At the DFT-r2SCAN level, an ordered MgS0.5Se0.5(11-20) slab in No. 160 (10.1 Å slab) shows a valence band maximum below the vacuum level of 6.46 eV.
According to PBE+D3(BJ), a two-dimensional crystal of tungsten disulfide (WS2) in No. 194 (2-layer) has a valence band maximum below the vacuum level of 5.27 eV. In experiments on WS2 (R3m), the ionisation energy is 5.74 eV (film, 1 layer).
At the PBE0@PBE level, an Ir1 S1 Sb1(110) slab in No. 31 (12.1 Å slab) shows a valence band maximum below the vacuum level of 5.68 eV.
According to DFT-PBEsol, a wurtzite aluminum nitride(10-10) slab in No. 186 (8.1 Å slab) has a valence band maximum below the vacuum level of 5.71 eV. In experiments on AlN (P63mc), the ionisation energy is 9.5 eV (air-exposed epitaxial film, unchanged after sputter and anneal, synchrotron ARUPS).
At the PBE0@PBE level, a β-NaFeO2-type magnesium silicon nitride(100) slab (5.3 Å slab) shows a valence band maximum below the vacuum level of 6.12 eV.
At the DFT (LDA) level, a two-dimensional crystal of Hf1 S4 Sn1 in No. 12 (2-layer) shows a valence band maximum below the vacuum level of 6.67 eV.
According to PBE0@PBE, the (110) surface of chalcopyrite ZnGeAs2 in I-42d (7.9 Å film) has a valence band maximum below the vacuum level of 5.62 eV.
At the DFT-PBE level, a 3C-silicon carbide(110) slab in No. 216 (H-capped slab of thickness 7.7 Å) shows a valence band maximum below the vacuum level of 5.13 eV.
At the DFT-PBEsol level, a film, in (110) orientation, of cadmium telluride (CdTe) (thickness of about 9 Å, with substitution of the outermost Te by Se) shows a valence band maximum below the vacuum level of 5.49 eV.
According to HSEsol, an ordered Hg0.5Zn0.5Te(11-20) slab in No. 156 (6.8 Å slab) has a valence band maximum below the vacuum level of 5.90 eV.
According to PBE0+D4, a two-dimensional crystal of In4 S1 Se1 Te2 in No. 6 (2-layer) has a valence band maximum below the vacuum level of 6.08 eV.
At the DFT (LDA) level, a chalcopyrite zinc germanium phosphide(110) slab in No. 122 (5.8 Å slab) shows a valence band maximum below the vacuum level of 5.61 eV.
At the DFT-PBE level, a (100) slab of germanium telluride (GeTe) in No. 62 (6.0 Å slab) shows a valence band maximum below the vacuum level of 4.20 eV.
According to PBE+D3, a (100) slab of stishovite (silica) in No. 136 (12.7 Å slab) has a valence band maximum below the vacuum level of 8.53 eV. Experimentally, SiO2 (amorphous) has an ionisation energy of 9.4 eV.
At the HSEsol level, a Pt1 Si1 Ti1(110) slab in No. 216 (8.3 Å slab) shows a valence band maximum below the vacuum level of 4.52 eV.
At the HSE06@PBE level, a sheet of In3AlGa2Se6 (remark: doubtful) shows a valence band maximum below the vacuum level of 6.42 eV.
According to DFT-HSE06, a two-dimensional crystal of diphosphorus triselenide (P2Se3) in No. 14 (2-layer) has a valence band maximum below the vacuum level of 5.83 eV.
At the LAK level, the (110) surface of zinc-blende CdSe in F-43m (6.6 Å film) shows a valence band maximum below the vacuum level of 5.99 eV. Experimentally, CdSe (phase not stated) has an ionisation energy of 6.62 eV (single crystal, (110) face, 1x1 surface).
According to DFT-PBE, a CuPt-ordered GaP0.5As0.5(11-20) slab (8.0 Å slab) has a valence band maximum below the vacuum level of 5.15 eV.
At the r2SCAN+D3(BJ) level, a sheet of InGaSeTe in R3m (1 layer) (remark: doubtful) shows a valence band maximum below the vacuum level of 6.10 eV.
At the DFT-HSE06 level, the (110) surface of YPtSb in F-43m (9.2 Å film) shows a valence band maximum below the vacuum level of 3.72 eV.
At the HSE06@PBE level, a two-dimensional crystal of Se1 Te1 W1 in No. 186 (3-layer) (remark: doubtful: the step to a band edge, which was taken from another method's bands, may not hold here) shows a valence band maximum below the vacuum level of 5.47 eV.
According to DFT (LDA), a two-dimensional crystal of Bi2 Sb2 Se1 Te5 in No. 6 (1L nanosheet) (remark: doubtful) has a valence band maximum below the vacuum level of 5.54 eV.
At the HSE06@PBE level, a Pb6 Se1 Te5(10-10) slab in No. 164 (3.9 Å slab) shows a valence band maximum below the vacuum level of 4.79 eV.